First-principles data

compound  space group  theory  remark  V/N [Å³/atom]  experiment
ordered CoAl₀.₅Ga₀.₅  P4/mmm  PBE  -  11.8  -
ordered PdGe₀.₅Si₀.₅  Pmn2₁  PBEsol  -  15.2  -
Cu₂Ti₃TeP₆O₂₄  R3  MACE-MPA-0 (machine-learned potential)  -  13.4  -
ZrNb₃  Cmmm  ADP (force field)  doubtful: it relaxed to a cell whose proportions differ from the given one's by over 8%  18.9  -
GdN  Fm-3m  LDA  -  14.6  volume = 15.62 Å³/atom (diffraction)
L12 Ni₃Fe  Pm3̄m  EAM (force field)  -  11.1  volume = 11.14 Å³/atom (diffraction)
AgCu2AuSn2  I4mm  PET-MAD-S 1.6 (machine-learned potential)  -  18.3  -
Pd2Cu3  R-3m  PBE  -  13.5  -
NbTiO4  Cmmm  SevenNet-l3i5 (machine-learned potential)  -  11.5  -
PtCuAl3  P3m1  PET-OMAD-S (machine-learned potential)  -  15.3  -
NbVO₅  Cm  PBEsol  -  13.0  -
V₃Ta₂NbC₆  P6̄  PBEsol  -  11.1  -
Ag₃Sb  Pm3̄m  PET-OMat-S (machine-learned potential)  -  19.7  Ag3Sb (Pmm2): volume = 18.69 Å³/atom (diffraction)
Fe3NiB2  Fmm2  MACE-MPA-0 (machine-learned potential)  -  9.0  -
ordered AlP₀.₅As₀.₅  Pm  PBEsol  -  21.6  -
Ti3VCo8Sn4  Pm-3m  MACE-MPA-0 (machine-learned potential)  -  13.8  -
BaSeO4  Pnma  PBE  -  16.6  volume = 15.63 Å³/atom (293 K, diffraction)
Nb₃V  Pmma  PET-OMat-S (machine-learned potential)  -  17.2  -
Bi₄InGaSb₂Te₁₂  Pm  PBE+D3(BJ)  -  31.6  -
InAl₂P₃  Cmc2₁  PBE  -  22.5  -
Cs₄SnPb₃Br₁₂  Im3̄m  PET-OMat-S+D3(BJ) (machine-learned potential)  -  41.1  -
Mn₂IrAu  P4/mmm  MACE-MPA-0 (machine-learned potential)  not the ground state  15.4  -
SnSi₃Ge₃C  Cm  GFN1-xTB (tight binding)  -  20.4  -
Pb₂SnTiO₆  I4/m  PBE  -  13.2  -
AlIn₃Sb₃As  R3m  MACE-MPA-0 (machine-learned potential)  -  32.8  -
W₂S₅O  I4/mmm  PET-MAD-S 1.6 (machine-learned potential)  -  23.1  -
Ba₃CdInSb₄  Cm  PBE  -  36.5  -
YScIn₂Al₂N₆  Pm  r2SCAN  -  11.3  -
LaRu3B2  P6/mmm  r2SCAN  -  13.6  volume = 13.63 Å³/atom (diffraction)
rock-salt PbTe  Fm-3m  PBE  -  35.4  volume = 33.73 Å³/atom (diffraction)
Ta₃CoW₂Mo₃  R3  EAM (force field)  -  16.1  -
K2SeS2  Cmc21  r2SCAN+D3(BJ)  -  27.0  -